According to r²SCAN+D3(BJ), Ca2SrTi2O7 (space group I4/mmm) has a low-frequency dielectric constant of 173.1.

According to SG4, NbPdGa (space group P-6m2) has an average DOS within approximately ±0.2 eV of the Fermi level of 0.702 states/eV per atom and a mean carrier speed at the Fermi energy of 2.660 10⁵ m/s.

According to r2SCAN, Ni2SeO (space group Fmmm) has an average distance between Se and its 4 nearest neighbours of 2.203 Å.

According to vdW-DF2, Ti2TaNbC4 (space group P2/m) has a volume of 11.4 Å3/atom.

At the PBEsol level, InGa2Sb3 (space group P63mc) shows a G_VRH of 24.52 GPa, a VRH-averaged elastic modulus E of 62.75 GPa, an elastic constant C11 of 81.17 GPa, an elastic constant C12 of 33.18 GPa, an elastic constant C13 of 24.57 GPa and an elastic constant C33 of 100.3 GPa.

According to r2SCAN, Li3Cr2MoO6 (space group C2/m) (remark: doubtful) has a computed band-gap energy of 2.12 eV.

At the PET-OMat-S (machine-learned potential) level, PdNiSn4 (space group R-3m) shows an elastic constant C44 of 17.46 GPa, a Poisson's ratio (Hill) of 0.439, a polycrystalline P-wave velocity of 3.295 km/s, an aggregate shear-wave velocity V_S of 1.084 km/s and a Debye temperature derived from elastic moduli of 130.7 K.

In the lab, unstrained SiC (cubic, F-43m) shows a smallest direct gap of 6.0 eV (300 K). According to HISS, silicon carbide (space group P3m1) (under uniaxial strain of -1.5% in the [11-20] direction) has a computed minimum direct energy gap of 4.407 eV, a ΔE vs. the undeformed cell of 3.869 meV/atom and a uniaxial normal stress (compression negative) of -8.241 GPa.

At the r2SCAN level, RbCdAs (space group P4/nmm) shows a density of 5.101 g/cm^3, an average distance from each atom to its closest neighbor of 3.053 Å, a cell parameter a of 4.638 Å, a c-axis length of 8.256 Å and an average Rb-site bond length (9 nearest neighbors) of 3.629 Å.

According to PBEsol, Ba6InGaO10 (space group I-42m) (+3% (001) biaxial strain) (remark: without LO-TO splitting) has a highest-frequency Γ mode without LO–TO splitting of 613 cm⁻¹.

At the r2SCAN level, Ca2O2Br2Cl (space group Cm) shows a volume of 22.9 Å3/atom.

According to r2SCAN, Hf6PtAl2 (space group P-62m) (-3% biaxial strain in the (11-20) plane) has a volume of 19.4 Å3/atom.

At the LDA level, NaBaP (space group P-62m) shows a harmonic mean of the directional hole effective masses of 0.275 m_0.

According to rVV10, Zr2Sn3S7Se3 (space group P3m1) has a bulk elastic modulus of 37 GPa.

According to rSCAN, TiPtTe4 (space group P-3m1) (remark: doubtful: it includes the strain energy of another functional's geometry) has a formation energy per atom of -0.61 eV atom⁻¹.

According to GW (G0W0 from HSE06), FeTeSe (space group Pmn21) has a computed minimum direct energy gap of 1.542 eV.

At the r2SCAN level, W8AlGa3 (space group Immm) shows a density of 15.28 g/cm^3, an average distance from each atom to its closest neighbor of 2.688 Å, a cell parameter a of 4.625 Å, a cell parameter along the b axis of 8.660 Å, a c-axis length of 9.260 Å and an average distance between Al and its 10 nearest neighbours of 2.785 Å.

According to HSE06, HgCdSSe (space group P63mc) (remark: without LO-TO splitting) has a highest-frequency Γ mode without LO–TO splitting of 281 cm⁻¹.

At the HSE12s level, WAlB4 (space group P6/mmm) shows a volume of 8.5 Å3/atom.

In the lab, InTaO4 (P2/c) shows a highest zone-centre phonon of 829 cm⁻¹ (powder, Raman scattering). At the r²SCAN+D3(BJ)-ATM level, indium tantalate (space group F-43m) (remark: without LO-TO splitting) shows a highest-frequency Γ mode without LO–TO splitting of 1019 cm⁻¹.

At the HISS level, Cd3ZnS4 (space group P3m1) shows a computed minimum direct energy gap of 2.822 eV.

At the PET-MAD-S 1.6 (machine-learned potential) level, TaTiN (space group P-3m1) shows a G_VRH of 103.8 GPa, a VRH-averaged elastic modulus E of 264.6 GPa, an elastic constant C11 of 349.4 GPa, an elastic constant C12 of 100.4 GPa, an elastic constant C13 of 124.4 GPa and an elastic constant C33 of 361.9 GPa.

At the OFR2 level, ZrIr7 (space group Fm-3m) shows a volume of 14.7 Å3/atom.

At the r2SCAN level, MgZn2In2Se6 (space group P1) (+1% (100) biaxial strain) (remark: without LO-TO splitting) shows a highest-frequency Γ mode without LO–TO splitting of 309 cm⁻¹.